Calculated properties

Calculations on perovskite CsCdF3 (uniaxial strain ε = +3.6% along [001]) with r²SCAN (remark: doubtful) yield an orientationally averaged effective hole mass (harmonic average) of 1.046 m_0. With DFT-LDA, we obtain for SnC3Si [R3m, #160] (under 4 GPa pressure) an orientationally averaged effective hole mass (harmonic average) of 0.424 m_0. With r²SCAN, we obtain for cubic HfO2 [Fm-3m, #225] an orientationally averaged effective hole mass (harmonic average) of 0.710 m_0, a G_VRH of 124.7 GPa, a modulus of elasticity (Hill average) of 325.4 GPa, a c11 of 611.1 GPa and a c12 of 111.4 GPa. In experiments on HfO2 (P21/c), the shear modulus is 109.2 GPa (powder, sonic resonance at room temperature) and the Young's modulus is 283.6 GPa (powder, sonic resonance at room temperature). Calculations on La2GeBr2 [R-3m, #166] with rev-vdW-DF2 (remark: doubtful) yield an orientationally averaged effective hole mass (harmonic average) of 0.840 m_0. With GGA-PBE, we obtain for TiOF2 [P4/mmm, #123] (under 3 GPa pressure) (remark: doubtful) an orientationally averaged effective hole mass (harmonic average) of 0.871 m_0. Calculations on GeWO5 [I4mm] with GGA-PBEsol (remark: doubtful) yield an orientationally averaged effective hole mass (harmonic average) of 1.414 m_0. Calculations on VTaO4 [P-4m2, #115] with PBE+U yield an orientationally averaged effective hole mass (harmonic average) of 4.308 m_0 and a highest spin moment of any atom of 1.940 μB. With DFT-LDA, we obtain for ScCu2InO4 [C2/m, #12] (remark: doubtful) an orientationally averaged effective hole mass (harmonic average) of 3.368 m_0. Calculations on MgZn5O6 [P-3m1, #164] (uniaxial strain ε = -1% along [11-20]) with WC yield an orientationally averaged effective hole mass (harmonic average) of 1.065 m_0, an E_strained − E_unstrained of 0.673 meV atom⁻¹ and a uniaxial stress (+ tensile, − compressive) of -2.466 GPa. Calculations on ScBN2 [P3m1, #156] with rSCAN yield an orientationally averaged effective hole mass (harmonic average) of 1.168 m_0. Calculations on MgLaAlO4 [I4mm] with r²SCAN yield an orientationally averaged effective hole mass (harmonic average) of 1.994 m_0. With r²SCAN, we obtain for GeC3O8 [C2, #5] ((001) in-plane biaxial strain of +3%) an orientationally averaged effective hole mass (harmonic average) of 2.052 m_0, an E_strained − E_unstrained of 8.059 meV atom⁻¹ and a mean in-plane normal stress in the tension-positive convention of 5.125 GPa. With r²SCAN, we obtain for Li4LaNbN4 [P2/m, #10] an orientationally averaged effective hole mass (harmonic average) of 0.534 m_0. With DFT-LDA, we obtain for TiO2 [Fd-3m] (remark: doubtful) an orientationally averaged effective hole mass (harmonic average) of 1.252 m_0. As measured, TiO2 (anatase, I41/amd) has a hole mass of 0.8 m_e (298 K). Calculations on CsRbPtI6 [F-43m, #216] ((111) in-plane biaxial strain of -1.6%) with AM05 (remark: doubtful) yield an orientationally averaged effective hole mass (harmonic average) of 0.851 m_0. Calculations on InGa2N3 [Cm, #8] ((100) in-plane biaxial strain of +2%) with GGA-PBE yield an orientationally averaged effective hole mass (harmonic average) of 0.125 m_0, an E_strained − E_unstrained of 10.48 meV atom⁻¹ and a mean in-plane normal stress in the tension-positive convention of 6.277 GPa. With PW91, we obtain for GaP (uniaxial strain ε = -1% along [110]) an orientationally averaged effective hole mass (harmonic average) of 0.230 m_0. Measurements on unstrained GaP (F-43m) find a hole mass of 0.5 m_e (298 K). Calculations on ZnSiN2 [P3m1, #156] with GGA-PBEsol yield an orientationally averaged effective hole mass (harmonic average) of 0.661 m_0, a G_VRH of 95.05 GPa, a modulus of elasticity (Hill average) of 242.8 GPa, a c11 of 323.2 GPa and a c12 of 129.1 GPa. With WC, we obtain for delafossite CuAlO2 [R-3m, #166] ((0001) in-plane biaxial strain of -1.6%) (remark: doubtful) an orientationally averaged effective hole mass (harmonic average) of 1.074 m_0. In experiments on unstrained CuAlO2 (delafossite 3R, R-3m), the hole mass is 0.9 m_e (single crystal, in the basal plane, 300 K, ARPES). Calculations on Ge3Si3N8 [R3, #146] ((0001) in-plane biaxial strain of -4.5%) with GGA-PBE (remark: doubtful) yield an orientationally averaged effective hole mass (harmonic average) of 1.280 m_0. With GGA-PBEsol, we obtain for ZrTiO4 [C2/m, #12] (uniaxial strain ε = +0.8% along [010]) an orientationally averaged effective hole mass (harmonic average) of 2.658 m_0, an E_strained − E_unstrained of 0.480 meV atom⁻¹ and a uniaxial stress (+ tensile, − compressive) of 1.662 GPa. With DFT-LDA, we obtain for BeHgZn2Te4 [C2, #5] an orientationally averaged effective hole mass (harmonic average) of 0.178 m_0. Calculations on GeSi5N8 [Pm, #6] ((001) in-plane biaxial strain of +3%) with GGA-PBEsol yield an orientationally averaged effective hole mass (harmonic average) of 1.037 m_0, an E_strained − E_unstrained of 25.16 meV atom⁻¹ and a mean in-plane normal stress in the tension-positive convention of 12.18 GPa. With DFT-LDA, we obtain for RbYSn2O6 [I-42m] an orientationally averaged effective hole mass (harmonic average) of 1.086 m_0. Calculations on WMoTe4 [P-3m1] with DFT-LDA (remark: doubtful) yield an orientationally averaged effective hole mass (harmonic average) of 0.566 m_0. Calculations on Rb2Ca2Cl5Br [Cmmm] (on the lattice of Cs2Ca2Cl5Br) with GGA-PBEsol (remark: doubtful) yield an orientationally averaged effective hole mass (harmonic average) of 1.601 m_0. Calculations on CdZnS2 [P3m1, #156] with vdW-DF-C09 yield an orientationally averaged effective hole mass (harmonic average) of 0.459 m_0. With GGA-PBE, we obtain for GeSiO4 [Cc] (-1.6% biaxial strain in the (001) plane) (remark: doubtful) an orientationally averaged effective hole mass (harmonic average) of 4.342 m_0. With r²SCAN, we obtain for Mg3SnGe2Si2N8 [P1] (remark: doubtful) an orientationally averaged effective hole mass (harmonic average) of 1.202 m_0. With DFT-LDA, we obtain for SmSI-type HfNCl an orientationally averaged effective hole mass (harmonic average) of 0.999 m_0. With SCAN, we obtain for HfZrO4 [P-4m2] (+3% uniaxial strain along [110]) (remark: doubtful) an orientationally averaged effective hole mass (harmonic average) of 1.462 m_0. With r²SCAN, we obtain for BaSrIn2O5 [Cc, #9] (uniaxial strain ε = +0.5% along [100]) (remark: doubtful) an orientationally averaged effective hole mass (harmonic average) of 0.721 m_0.